Formula	Symmetry	Case	experimental value	Functional	Remark	Result
hexagonal La2O2S	-	+3% (0001) biaxial strain	-	HSE06@PBE	-	computed minimum direct band gap 5.013 eV
ceria (CeO2)	No. 225	+2.25% (001) biaxial strain	-	mBJ	-	hole effective mass mh* harmonically averaged over directions 1.708 m_e
Ga-I	-	-	highest zone-centre phonon 246 cm⁻¹ (Raman scattering)	PBE	without LO-TO splitting	highest phonon wavenumber at q = 0 (without LO–TO splitting) 222 1/cm
β-HgS	No. 216	at 2 gigapascals	HgS (cinnabar, P3121) at ambient pressure: longitudinal speed of sound 2.4 km/s, transverse speed of sound 1.27 km/s; HgS (phase not stated) at ambient pressure: Debye temperature 152 K (calorimetric, extrapolated to 0 K)	PBEsol	-	polycrystalline longitudinal elastic wave velocity vl 3.372 km s⁻¹; transverse elastic wave velocity in the polycrystal 1.345 km s⁻¹; elastic Debye temperature θD 155.6 K
Nb4Si2CN	No. 164	-	-	r2SCAN	-	compression modulus 218 GPa
VWC	Pmn21	-	-	PBEsol	-	compression modulus 306 GPa
VNbCN	No. 156	-	-	r2SCAN	-	E_form -0.85 eV/atom
wurtzite MgSe	-	+1% (0001) biaxial strain	-	PET-OMat-S+D3(BJ) (machine-learned potential)	-	average lattice thermal conductivity at 300 K 17.48 W/(m K); in-plane (⊥ c) lattice thermal conductivity at 300 K 16.50 W/(m K); lattice thermal conductivity κL along c at 300 K 19.42 W/(m K); κl,avg (300 K, no isotope scattering) 18.70 W/(m K)
AlNbC2	No. 156	-	-	PBEsol	-	electronic DOS in a window of about ±0.2 eV centered on the Fermi energy 0.186 states/eV per atom; Fermi velocity averaged over the Fermi surface 3.952 10⁵ m/s; polycrystalline shear modulus in the Voigt-Reuss-Hill approximation 70.66 GPa; isotropic Young's modulus in the Voigt–Reuss–Hill (VRH) scheme 188.7 GPa; C11 295.2 GPa; C12 201.1 GPa
CaTa2O6	P-31m	-	CaTa2O6 (Pnma): volume 12.41 Å³/atom (diffraction)	r2SCAN	-	atomic volume 13.3 Å³/atom
fcc Ir	No. 225	under +1.8% shear between [001] and [110]	-	SevenNet-l3i5 (machine-learned potential)	-	ΔE vs. the undeformed cell 2.383 meV atom⁻¹; shear stress τ 2.923 GPa
W2Ag	No. 164	-	-	PET-OMat-S (machine-learned potential)	without LO-TO splitting	highest phonon wavenumber at q = 0 (without LO–TO splitting) 179 1/cm
NiCu2Al	No. 10	-	-	LDA	-	computed bandgap 0.00 eV
wurtzite CdTe	P63mc	-	a = 4.57, c = 7.47 Å, density 5.9 g/cm³ (wurtzite, 300 K)	PBEsol	-	lattice parameter along the a axis 4.569 Å; cell parameter along the c axis 7.494 Å; crystallographic density Dx 5.884 g/cm3; mean nearest-neighbour distance 2.801 Å
gamma-MgAgSb	-	-	-	WC	-	electronic DOS in a window of about ±0.4 eV centered on the Fermi energy 0.158 states/eV per atom
NaLi2F3	No. 71	-	-	PET-MAD-S 1.6+D3(BJ) (machine-learned potential)	-	compression modulus 67 GPa